Simulation summary

In the lab, GeCu2O4 (I41/amd) shows an ordered moment of 0.89 μB (for Cu, 2 K, neutron powder diffraction). When GeCu2O4 [C2/c] is calculated with r2SCAN+D3(BJ), the largest on-site spin moment is 0.686 Bohr magnetons.